r2SCAN meta-GGA gives Ba4Al7Ge16 in P-43n a volume of 24 Å³ per atom.

r2SCAN meta-GGA gives GdAl(BO3)2 in Ibam a volume of 11 Å³ per atom.

r²SCAN+rVV10 gives Li3Hf3Ta2Co5Ge5 in R3m a volume of 14 Å³ per atom.

r2SCAN meta-GGA gives CuZn3InS5 in P1 a volume of 20 Å³ per atom.

r2SCAN meta-GGA predicts that RbAgIn2Te4 in C2/c has a volume of 38 Å³ per atom.

r2SCAN meta-GGA gives skutterudite Co2Sn3Se3 a volume of 21 Å³ per atom.

DFT (PBEsol) gives TaAlB4 in P6/mmm a volume of 9 Å³ per atom.

r2SCAN meta-GGA gives MgGeSe3 in C2/m a volume of 25 Å³ per atom.

HSEsol gives AlGe2Si2As in P3m1 a volume of 22 Å³ per atom.

r2SCAN meta-GGA gives Li3AuZnAlAs3 in C2221 a volume of 18 Å³ per atom.

HSE06 hybrid DFT predicts that CuSbTeS in Pnma has a volume of 25 Å³ per atom.

r2SCAN meta-GGA predicts that DyYNi3P3O in P4/nmm has a volume of 14 Å³ per atom.

vdW-DF-cx gives NbTe5 in Cmcm a volume of 30 Å³ per atom.

r²SCAN+D4 predicts that V2Te3I4 in P-3m1 has a volume of 34 Å³ per atom.

r2SCAN meta-GGA gives Cs2Zn3Se4 in Ibam a volume of 29 Å³ per atom.

r2SCAN meta-GGA predicts that SnS2 in Fd-3m has a volume of 24 Å³ per atom.

r2SCAN meta-GGA gives BiSc6Se5 in C2/m a volume of 21 Å³ per atom.

r²SCAN+rVV10 gives InGaSe3 in P61 a volume of 27 Å³ per atom.

r²SCAN+rVV10 gives MgSc2S4 in Fd-3m a volume of 21 Å³ per atom. Measurements on MgSc2S4 (Fd-3m) find a volume of 21.43 Å³/atom (diffraction).

r²SCAN+D4 gives YCBr in C2/m a volume of 22 Å³ per atom.

r²SCAN+rVV10 predicts that CdSb2 in Pna21 has a volume of 35 Å³ per atom.

HSE06 hybrid DFT gives InAl3S6 in I41/amd a volume of 20 Å³ per atom.

r2SCAN meta-GGA predicts that Sm4MgRh in F-43m has a volume of 28 Å³ per atom.

r2SCAN meta-GGA gives Pr2ZnGe4 in Pnma a volume of 22 Å³ per atom.